compound & space group & case & theory & result & measured \\
\hline
CrHf$_{2}$N$_{5}$Nb$_{2}$ & I4/mmm & (001) in-plane biaxial strain of -2.4% & r²SCAN & density of electronic states g(E) within roughly 0.2 eV on either side of the Fermi level 0.331 states/eV per atom; spin polarisation in the vicinity of the Fermi level 13.02 %; largest atomic spin magnetic moment 2.869 μB & - \\
Ge$_{3}$Si$_{4}$ & C2/m & - & revPBE & density of electronic states g(E) within roughly 0.2 eV on either side of the Fermi level 0.333 states/eV per atom & - \\
CaPb$_{2}$ & P6$_{3}$/mmc & (0001) in-plane biaxial strain of -2% & GGA-PBEsol & density of electronic states g(E) within roughly 0.2 eV on either side of the Fermi level 0.483 states/eV per atom; E$_{strained}$ − E$_{unstrained}$ 8.854 meV per atom; average in-plane stress (σ$_{xx}$ + σ$_{yy}$)/2 (tensile > 0) -2.249 GPa & - \\
Sc2BC2 & I4/mmm & - & WC & density of electronic states g(E) within roughly 0.2 eV on either side of the Fermi level 0.368 states/eV per atom & - \\
L10 FeNi & - & - & vdW-DF-C09 & density of electronic states g(E) within roughly 0.2 eV on either side of the Fermi level 0.637 states/eV per atom; mean magnitude of the group velocity on the Fermi surface 4.631 10⁵ m/s; spin polarisation in the vicinity of the Fermi level -44.55 %; largest atomic spin magnetic moment 2.601 μB & FeNi (alloy, Fm-3m): ordered moment 2.6 μB (for Fe, neutron diffuse scattering) \\
tetragonal C$_{2}$La & - & +1.6% axial strain in the [001] direction & WC & density of electronic states g(E) within roughly 0.2 eV on either side of the Fermi level 0.335 states/eV per atom; mean magnitude of the group velocity on the Fermi surface 7.463 10⁵ m/s; E$_{strained}$ − E$_{unstrained}$ 4.800 meV per atom; uniaxial tensile stress (negative in compression) 5.613 GPa & - \\
CGe$_{2}$Si & P$\bar{4}$m2 & +1% axial strain in the [100] direction & GFN1-xTB (tight binding) & density of electronic states g(E) within roughly 0.2 eV on either side of the Fermi level 0.092 states/eV per atom; E$_{strained}$ − E$_{unstrained}$ 0.622 meV per atom; uniaxial tensile stress (negative in compression) 1.131 GPa & - \\
Bi$_{2}$CrFe & P$\bar{3}$m1 & - & GGA-PBE & density of electronic states g(E) within roughly 0.2 eV on either side of the Fermi level 1.273 states/eV per atom; mean magnitude of the group velocity on the Fermi surface 2.662 10⁵ m/s; spin polarisation in the vicinity of the Fermi level -46.51 %; largest atomic spin magnetic moment 2.916 μB & - \\
ordered Ta$_{0.5}$Nb$_{0.5}$N & P$\bar{6}$m2 & +1.5% axial strain in the [11$\bar{2}$0] direction & GGA-PBE & density of electronic states g(E) within roughly 0.2 eV on either side of the Fermi level 0.075 states/eV per atom; E$_{strained}$ − E$_{unstrained}$ 3.742 meV per atom; uniaxial tensile stress (negative in compression) 7.322 GPa & - \\
SrNbO2S & P4/mmm & - & GGA-PBE & density of electronic states g(E) within roughly 0.2 eV on either side of the Fermi level 0.261 states/eV per atom & - \\
S$_{2}$V$_{3}$ & R32 & - & GGA-PBE & density of electronic states g(E) within roughly 0.2 eV on either side of the Fermi level 1.227 states/eV per atom; Hill shear modulus 37.82 GPa; Young's modulus E in the Hill approximation 104.6 GPa; C$_{11}$ 173.0 GPa; C$_{12}$ 119.0 GPa; C$_{13}$ 132.2 GPa & - \\
Heusler InNi$_{2}$Ti & - & - & GGA-PBEsol & density of electronic states g(E) within roughly 0.2 eV on either side of the Fermi level 0.860 states/eV per atom; mean magnitude of the group velocity on the Fermi surface 2.881 10⁵ m/s & - \\